r2SCAN+rVV10 predicts that Ba2Ga3Ge [Fmmm] has a volume of 27.9 Å³/atom. HSE06 predicts that Sr2GaTaO6 [I4/m, no. 87] has a volume of 12.2 Å³/atom. In the lab, it shows a volume of 12.27 Å³/atom (298 K, diffraction). r2SCAN+rVV10 gives LT-TiPtGe a volume of 17.4 Å³/atom. r²SCAN gives DyMg2In3 [Cmmm, no. 65] a volume of 23.4 Å³/atom. r2SCAN+rVV10 gives monoclinic Y2O3 [C2/m] a volume of 13.6 Å³/atom. In the lab, Y2O3 (Ia-3) shows a volume of 15.07 Å³/atom (298 K, diffraction). r²SCAN gives Fe6RhAl [P4/mmm, no. 123] a volume of 12.4 Å³/atom. r²SCAN gives Y4Pt2GeAs [Pm, no. 6] a volume of 22.8 Å³/atom. HSE06 predicts that fluorite CaF2 has a volume of 13.6 Å³/atom. Experimentally, it has a volume of 13.59 Å³/atom (diffraction). r²SCAN gives LaPd2Cu [Pnma, no. 62] a volume of 18.7 Å³/atom. r²SCAN gives L12 TiAl3 [Pm-3m, no. 221] a volume of 15.5 Å³/atom. r2SCAN+rVV10 predicts that Ag8Cd4CoSn3Se12S4 [Cm, no. 8] has a volume of 25.9 Å³/atom. r²SCAN predicts that CrO [P42/mmc] has a volume of 11.5 Å³/atom. r²SCAN gives sulfospurrite (Ca5Si2O8(SO4)) a volume of 13.3 Å³/atom. When it is measured, the volume is 13.44 Å³/atom (diffraction). r²SCAN predicts that Sr2Sc2(B2O5)(BO3)2 [P-1, no. 2] has a volume of 11.6 Å³/atom. Experiment gives it a volume of 11.60 Å³/atom (diffraction). r²SCAN gives VCr2C2 [Cmcm, no. 63] a volume of 9.6 Å³/atom. When VCr2C2 (Cmcm) is measured, the volume is 9.27 Å³/atom (diffraction). r²SCAN predicts that Sc3SbSe2 [R-3m, no. 166] has a volume of 22.4 Å³/atom. r²SCAN predicts that Mg2CrRh5B2 [P4/mbm] has a volume of 12.8 Å³/atom. r²SCAN predicts that SrCu2O2 [I41/amd] has a volume of 14.6 Å³/atom. HSE06 predicts that double perovskite Ba2MnMoO6 has a volume of 13.7 Å³/atom. As measured, it has a volume of 13.62 Å³/atom (diffraction). r²SCAN predicts that FeAlSi [Cmcm, no. 63] (spin-unpolarized) has a volume of 12.5 Å³/atom. r2SCANh predicts that Y27SbN26 [Fm-3m, no. 225] has a volume of 15.2 Å³/atom. r2SCAN+U predicts that CsK2CrO4 [I-42m, no. 121] has a volume of 19.7 Å³/atom. r2SCAN+U predicts that Li4MnW3O12 [P1, no. 1] has a volume of 10.5 Å³/atom. r2SCANh predicts that Y12Bi3SbO28 [C2/m] has a volume of 13.6 Å³/atom.